crystal, symmetry, system, functional, remark, ionization potential [eV], measured
In3As2Sb, Imm2, "(100) facet, d_slab = 4.5 Å", DFT (PBE), -, 5.0, -
TiGe, P6_3/mmc, "(0001) facet, d_slab = 7.6 Å", DFT (PBEsol), -, 4.7, -
In5N2P3, R3m, "(11-20) facet, d_slab = 5.8 Å", DFT (PBEsol), -, 5.1, -
Bi2BrCl5, -, sheet, DFT (r2SCAN), doubtful, 8.0, -
Zr2Se3S, Cm, "freestanding sheet, 2-layer-thick film", DFT-LDA, -, 5.8, -
scheelite-type ZnCaF4, -, "(001) facet, d_slab = 8.4 Å", DFT (PBE), -, 8.3, -
Ga2In2SeSTe2, -, freestanding sheet, DFT-LDA, doubtful, 5.6, -
Cs2GeCl6, -, "(111) thin film, ca. 11 Å thick", DFT (PBEsol), -, 6.5, -
Cu2O, Pn-3m, "(111) surface, 4.9 Å film", DFT (PBEsol), -, 5.2, "ionisation energy = 5.78 eV ((111) face, 90 K, 6 eV laser photoemission)"
2H-ZnS, -, "(11-20) facet, d_slab = 3.8 Å", HSE06@PBE, -, 7.1, ZnS (phase not stated): ionisation energy = 7.6 eV
Ga2PSb, -, "(11-20) thin film, parent-cubic {110} orientation, thickness of about 8 Å, with replacement of the outermost antimony by bismuth", hybrid DFT (HSE06), -, 4.9, -
CdCl2, R-3m, "sheet, 5 layers", DFT-LDA, -, 8.1, -
GeP, C2/m, "freestanding sheet, 2-layer-thick film", PBEsol+D3(BJ), -, 4.9, -
Si4H, -, "freestanding sheet, Cl substituted for the outermost H atoms", HSE06@PBE, -, 6.1, -
SnGeSe2, Pmc21, "sheet, 2 layers", DFT-LDA, doubtful, 5.2, -
Sn3SiS8, -, freestanding sheet, rev-vdW-DF2, -, 7.0, -